PBEsol gives ordered Ge₀.₈₇₅Si₀.₁₂₅ in C2/m (+1% isotropic strain within the (001) plane) a volume of 22.9 Å³/atom.
PBEsol gives spinel ZnNi₂O₄ a volume of 9.7 Å³/atom.
optB88-vdW predicts that Ge4SSeTe2 in Pm (-2.4% biaxial strain in the (001) plane) has a volume of 26.5 Å³/atom.
PET-OMat-S (machine-learned potential) predicts that ordered HfW₀.₅Mo₀.₅O₄ in Cmmm has a volume of 12.6 Å³/atom.
LDA predicts that NbSn₂S₃Se₃ in P3m1 has a volume of 21.6 Å³/atom.
PBEsol gives ScIn₂AlO₆ in R3 (+1.2% isotropic strain within the (0001) plane) a volume of 11.4 Å³/atom.
PBEsol predicts that TaNi₂ in I4/mmm has a volume of 12.8 Å³/atom. Experiment gives it a volume of 13.23 Å³/atom (diffraction).
SevenNet-l3i5+D3(BJ) (machine-learned potential) predicts that TiSi₂O₆ in C2 has a volume of 14.3 Å³/atom.